1. KCaCO3F (11-20) [P-6m2, No. 187], 5.2 Å slab: r²SCAN+D3(BJ)-ATM electron affinity 1.25 eV
2. Y2O3 [R-3c], (0001) surface, 5.1 Å film: hybrid DFT (HSE06) electron affinity 1.18 eV [measured: Y2O3 (Ia-3): electron affinity = 1.84 eV]
3. ScInN2 [R-3m, No. 166], neutral vacant Sc site (Va_Sc), 28-atom supercell: PBE+rVV10L (remark: doubtful: the moment doesn't fit the electron count, so bands are partly filled on this k-mesh) net spin moment of the cell 0.838 μB, largest spin moment on one atom 0.056 μB
4. InAlS3 (10-10) [R-3, No. 148], 3.7 Å slab: HSE06@PBE electron affinity 4.16 eV
5. TaWMo2S8 [Pmm2, No. 25], neutral S antisite on the Mo site (S_Mo) (site 2 of 2), 24-atom host supercell, chemical potentials taken from the elemental phases: PBE+D3(BJ) formation energy 5.63 eV
6. Pb5S3SeTe (11-20) [R3m, No. 160], 6.4 Å slab: DFT (PBEsol) ionization potential 4.55 eV
7. baddeleyite (ZrO2), (010)-oriented surface, 5.2 Å slab: DFT-LDA (remark: doubtful: it includes the strain energy of another functional's geometry) surface energy 2.55 J/m² [measured: ZrO2 (monoclinic, P21/c): mean surface energy = 1.9 J/m² (surface enthalpy, derived from calorimetric data)]
8. BiVN2F2 (010) [Cmmm, No. 65], 15.1 Å slab: DFT-LDA density of states within about 0.2 eV of the Fermi level 0.602 states/eV per atom, spin polarisation near the Fermi level 52.29 %, largest spin moment on one atom 0.844 μB
9. Ge3Si3N8 [P-6, No. 174], S at the N position (S_N) (next to 1 Ge and 2 Si), site fraction 1/24: WC (remark: doubtful: it includes the strain energy of another functional's geometry) substitution energy 3.91 eV
10. Al4P2AsSb [R3m, No. 160]: DFT-LDA calculated smallest direct gap 0.503 eV
11. MgCd2Zn3O6 [P3m1, No. 156], Al at the Zn position (Al_Zn) (site 2 of 3), site fraction 1/9: DFT (PBE) substitution energy -3.60 eV
12. FePd [R-3m, No. 166], neutral vacant Pd site (Va_Pd), 32-atom host supercell, Fe-rich regime: DFT (PBEsol) formation energy 2.09 eV
13. 1T-SnSe2 [P-3m1, No. 164], sheet, 3L: PBE+D3(BJ) ionization potential 5.90 eV
14. BaCu2As2 (101) [I4/mmm, No. 139], 3.9 Å slab: DFT (PBE) work function 4.33 eV
15. MoSSe [P-6m2, No. 187], Br at the S position (Br_S), site fraction 1/8: rev-vdW-DF2 calculated widest gap near the Fermi level 0.338 eV, calculated gap between filled and empty levels 0.000 eV [measured: MoSSe (P3m1): optical gap = 1.78 eV (film, 1 layer, 0 K, photoluminescence of the neutral exciton)]
16. NbSTe [R3m, No. 160], sheet, 1 monolayer: DFT (PBEsol) (remark: doubtful: it includes the strain energy of another functional's geometry) formation energy -0.74 eV per atom
17. Hg2SSe (11-20) [P3m1, No. 156], 4.3 Å slab: PET-OMat-S (machine-learned potential) surface energy 0.07 J/m²
18. Fe2CoPd (110) [P4/mmm, No. 123], 3.9 Å slab: DFT (PBE) work function 4.62 eV
19. Ti2HgSn (110) [Pmmm, No. 47], 4.8 Å slab: DFT (PBEsol) mean distance to the nearest neighbour 2.706 Å, distance between the film's outermost nuclei 3.514 Å, shortest distance between two atoms 2.541 Å
20. Mg14HfSn [Amm2], neutral Mg vacancy (site 7 of 7), 32-atom cell: DFT-LDA density of states within about 0.4 eV of the Fermi level 0.489 states/eV per atom
21. Zn2SSe [R3m], (11-20) surface, 7.9 Å film: DFT-LDA calculated band gap 2.45 eV
22. Co4Cu5Si3 [P-43m, No. 215]: rev-vdW-DF2 (remark: doubtful: it includes the strain energy of another functional's geometry) energy of mixing from CoSi2 and CoCu2 in the Fm-3m structure -94.35 meV/atom
23. MnGa, (101) film, ~9 Å slab cut parallel to the {111} planes of the cubic parent structure: DFT (PBE) density of states within about 0.2 eV of the Fermi level 0.682 states/eV per atom, spin polarisation near the Fermi level -29.63 %, largest spin moment on one atom 2.994 μB
24. Si2CGe [Pmn21], (110) surface, 9.2 Å film: DFT (r2SCAN) (remark: doubtful: it includes the strain energy of another functional's geometry) surface energy 1.59 J/m²